Q: What does linear response in r2SCAN give for V3SiC in Cmcm, No. 63 (spin-orbit: if heavy)?
A: The electron-phonon coupling constant λ is 0.42.

Q: What does r2SCAN+U give for Cu3SnO4 in C2/m, No. 12 (remark: with a line 92% as strong at 421 cm⁻¹)?
A: The frequency ω of the phonon with the highest infrared intensity is 623 cm-1.

Task: estimate the r2SCAN meta-GGA result for CoO(OH) in R3m, No. 160.
Answer: shear elastic modulus 66 GPa and Young's modulus (Y) 173 GPa

Q: What does r2SCAN meta-GGA give for rutile-type ZrO2 in P42/mnm?
A: The ΔE_f is -3.7 eV/atom.
As measured, ZrO2 (phase not stated) has a formation enthalpy of -1090 kJ/mol (298 K).

Task: estimate the r2SCAN+rVV10 result for Ga2GeAs2 in R3m, No. 160.
Answer: V/N 23 Å³/atom

Task: estimate the anisotropic Eliashberg theory in PBEsol result for trigonal BaSi2.
Answer: superconducting transition temperature from anisotropic Eliashberg theory 0.3 K
In the lab, BaSi2 (P-3m1) shows a superconducting temperature of 6.8 K (at the onset, from the electrical resistivity).

Task: estimate the G0W0@r2SCAN result for Zn5Ga3Al3 in R3m (start: r²SCAN).
Answer: G0W0 quasiparticle lifetime of electrons 2 eV above the Fermi level 13.1 fs, λ_IMFP of electrons at an energy of 2 eV (G0W0) 16.3 nm, hot-hole lifetime at 2 eV (G0W0) 13.2 fs, hole λ_inel (2 eV, G₀W₀) 15.2 nm and λ_IMFP of electrons at an energy of 5 eV (G0W0) 4.0 nm

Q: What does phonons alone in r2SCAN, at 300 K give for CsCo2As2 in I4/mmm?
A: The electron λ_mfp (300 K, r2SCAN) is 12.1 nm.

Task: estimate the r2SCAN meta-GGA result for Sn2Sb2Se5 in P-3m1, No. 164.
Answer: magnetization M 0.0 μB per atom

Task: estimate the GGA-PBEsol result for Cr3Re2C4 in R3m, No. 160.
Answer: density 11.49 g/cm^3, ΔE vs. competing phases 84 meV per atom and DOS(E_F) 0.46 per eV per atom

Q: What does r2SCAN meta-GGA give for MgSiAs2 in Pna2_1, No. 33?
A: The shear elastic modulus is 32 GPa and the Young's modulus (Y) is 82 GPa.

Q: What does r2SCAN meta-GGA give for LiSrAlSb2 in P2/m?
A: The shear elastic modulus is 27 GPa and the Young's modulus (Y) is 67 GPa.